Simulation summary

At the r2SCAN+rVV10 level, the Ag-Au compound Ag6Au5 [C2/m] shows a volume per atom of 17.7 Å³/atom.
According to DFT-HSE06, LuYO2(O2) [P3m1] has a theoretical band gap E_g of 4.83 eV.
At the DFT-r2SCAN level, the (110) surface of Fe14CoGe [Cmmm] shows a surface energy γ of 2.40 J/m^2.
At the G₀W₀@r2SCAN level, C-type lutetia shows a theoretical E_g (G0W0) of 5.90 eV. When it is measured, the band gap is 5.79 eV (optical spectra).
According to RPBE, the (001) surface of Al8Ge [I4/mmm] has a DFT-RPBE adsorption energy E_ads of H of 0.24 eV.
According to DFT-PBEsol, the Sc-Mg-Al compound Sc3MgAl [Cmcm] has an E_f of -0.21 eV/atom.
At the DFT-r2SCAN level, the (170) surface plane of Mn3Al2B2 (manganese aluminum boride) [Cmmm] shows a surface energy γ of 2.23 J/m^2.
At the DFT-r2SCAN level, the (1-11) surface plane of Ba8Sr7Bi8In8RhO48 [P1] shows a surface energy γ of 0.93 J/m^2.
At the DFT-r2SCAN level, PbBiNi2O6 (lead bismuth nickel oxide) [R3] shows a volume per atom of 11.8 Å³/atom.
At the r2SCANh level, Ag8BAs7Se16 [P-1] shows a theoretical band gap E_g of 1.09 eV.
According to DFT-r2SCAN, YGe3 (yttrium germanide) [Pmma] has a crystallographic density D_x of 6.13 g/cc, an energy relative to competing phases of 244 meV per atom, a cohesive energy of 4.21 eV/atom and an electronic DOS g(E_F) of 0.32 per eV per atom.
At the optB86b-vdW level, Ge2Se3 [R-3m] shows a crystallographic density D_x of 5.71 g/cc, an energy relative to competing phases of 20 meV per atom and an electronic DOS g(E_F) of 0.48 per eV per atom.
According to PBE0, CuZr3(P2O7)4 [P1] has a volume per atom of 14.3 Å³/atom.
According to DFT-HSE06, ordered Ga0.25Al0.75As [P-43m] has a theoretical lowest direct bandgap of 2.07 eV, a crystallographic density D_x of 4.08 g/cc and an energy relative to competing phases of 3 meV per atom. As measured, Ga0.25Al0.75As (alloy, F-43m) has a smallest direct gap of 2.42 eV (300 K, Schottky barrier photoresponse).
At the r2SCAN+rVV10 level, Ga2SiTe [I-42d] (face: (0 0 1)) shows a surface energy of the most stable (001) termination of 0.68 J/m^2.
According to DFT-r2SCAN, the (100) surface plane of Mn3Co4Si (manganese cobalt silicide) [I4/mmm] has a DFT-r2SCAN adsorption energy of atomic oxygen of -1.16 eV.